| Formula | Symmetry | System | Method | Remark | Result | measured |
|---|---|---|---|---|---|---|
| rutile-type cobalt difluoride | - | - | PBEsol | - | computed energy separation between the highest filled and lowest empty states 0.027 eV | - |
| orthorhombic germanium(II) sulfide | Pnma | 2D sheet, 2 layers | optB88-vdW | - | directional harmonic mean hole mass ⟨1/m_h*⟩⁻¹ 1.425 m_0 | - |
| HfCoNiSi2 | C2/m | Ge substituting for Si (next to 3 Co, 1 Ni and 1 Si), 1 in 12 | r2SCAN | - | lattice parameter a 10.37 Å; b-axis lattice constant 3.707 Å; length of lattice vector c 7.409 Å; ⟨d_NN⟩ (dopant site, 5-fold coordination) 2.306 Å; relative change in volume per atom 0.673 % | - |
| MgSn4GeO6 | Pmm2 | - | rev-vdW-DF2 | - | computed band-gap energy 0.20 eV | - |
| Al4PAs3 | Pmm2 | As-site Te (site 2 of 2), 1 in 12 | PBE+D3(BJ) | - | computed widest band gap in the vicinity of the Fermi level 1.299 eV; computed energy separation between the highest filled and lowest empty states 0.000 eV | - |
| (1 1 0)-oriented CsTlClI surface | P4mm | 10.5 Å film | PET-MAD-S 1.6 (machine-learned potential) | - | surface energy γ 0.10 J/m^2 | - |
| SnSiGe2 | Pmm2 | - | LDA | - | volume per atom 23.8 Å³ per atom | - |
| K2TaNbO6 | P4/mmm | neutral Li interstitial defect, 30-atom cell, from the pure elements | PBEsol | - | defect formation energy -0.47 eV | - |
| (10-10)-oriented 1T-nickel ditelluride surface | P-3m1 | 16.6 Å film | PBEsol | - | surface energy γ 0.64 J/m^2 | - |
| SnGe | P3m1 | - | PBEsol | doubtful | density of electronic states g(E) within roughly 0.4 eV on either side of the Fermi level 0.080 states/eV per atom | - |
| (0 1 0)-oriented Ga2AlAs3 surface | Imm2 | 18.1 Å film | PBE+rVV10L | doubtful: it includes the strain energy of another functional's geometry | surface energy γ 0.71 J/m^2 | - |
| (1 1 0)-oriented TiHfCN surface | P4/mmm | 4.4 Å film | PET-OMat-S (machine-learned potential) | - | surface energy γ 1.45 J/m^2 | - |
| In2TeSe | R3m | 2D sheet, 1 layer | PW91 | doubtful | ionisation energy 5.39 eV | - |
| Sr2ScVO6 | I4/m | - | PBE | - | lattice parameter a 5.587 Å; length of lattice vector c 7.982 Å | - |
| (1 1 0)-oriented B2 CoFe surface | - | 9.9 Å film | PBEsol | - | average nearest-neighbor distance 2.388 Å; slab thickness between the outermost nuclei 7.971 Å; shortest interatomic contact 2.328 Å | - |
| Ti2SnO6 | C222 | - | WC | - | maximum zone-centre vibrational frequency of the computational cell 965.2 1/cm | - |
| MgRuSn4 | I4/mcm | - | PBEsol | - | lattice parameter a 6.738 Å; length of lattice vector c 11.23 Å | a = 6.747, c = 11.181 Å (diffraction) |
| TaNb2C3 | P-3m1 | Nb-site Pb, 1 in 8 | PET-OMat-S (machine-learned potential) | - | energy of substitution 7.57 eV | - |
| Ti2GeSi3 | P2/c | - | PBEsol | - | formation enthalpy -0.61 eV per atom | - |
| TiMoS3Se | P3m1 | Bi substituting for Ti, 1 in 4 | PBE+D3(BJ) | - | energy of substitution 4.74 eV | - |
| Y2Sc2Al3N7 | R-3m | N-site O (next to 6 Al), 14.3% O | LDA | - | computed widest band gap in the vicinity of the Fermi level 0.337 eV; computed energy separation between the highest filled and lowest empty states 0.000 eV | - |
| MnZnBr4 | P2/m | - | LDA (VWN) | - | magnetic moment per atom 0.83 Bohr magnetons per atom | - |
| Bi2S3 | R-3m | sheet, 2 layers | rev-vdW-DF2 | - | electron affinity 5.52 eV | - |
| (1 1 0)-oriented Ta2WRu surface | P4/mmm | 6.7 Å film | PBEsol | - | computed band-gap energy 0.00 eV | - |